Ga₃AlAs₄ in No. 156, point defect Te_As (site 6 of 8), 1/24 substitution
functional: r2SCAN meta-GGA
remark: doubtful
substitution energy E_sub: 1.20 eV

GaAl₂AsSb₂ in No. 156, point defect Sn_As (next to 4 Al), 1/8 substitution
functional: r2SCAN meta-GGA
unit cell dimension a: 4.242 angstrom
unit-cell edge length c: 21.08 angstrom
mean dopant-site bond length (CN = 4): 2.632 angstrom
ΔV/V (per-atom volumes): 1.009 %

Ta₃NbN₄ in No. 44
functional: PET-MAD-S 1.6 (machine-learned potential)
average volume per atom: 10.8 Å³ per atom

LaAuCu2, (11-20) film, about 9 Å thick (on the ordered crystal's own axes), with Ag for the outermost Au
functional: DFT (PBEsol)
electronic density of states near the Fermi level (within about 0.2 eV): 0.617 states/eV per atom

Ga₄Al₂N₅P in No. 8, point defect V_N⁰ (site 4 of 5), 36-site supercell, all Δμ = 0 relative to the elemental phases
functional: DFT-LDA
remark: doubtful: it includes the strain energy of another functional's geometry
E_form: 4.76 eV

Ba₅Ga₂Al₃Sn in No. 187
functional: HSE12
C33: 68.30 GPa
C44: 23.05 GPa
Poisson's ratio (Voigt–Reuss–Hill average): 0.202

GaNbO4 in Pnc2
functional: r2SCAN meta-GGA
average volume per atom: 10.7 Å³ per atom
experiment: GaNbO4 (C2): volume = 12.59 Å³/atom (diffraction)

Mn₂VS₄ in No. 12
functional: HSE06 hybrid DFT
remark: doubtful: it includes the strain energy of another functional's geometry
heat of formation: -1.06 eV/atom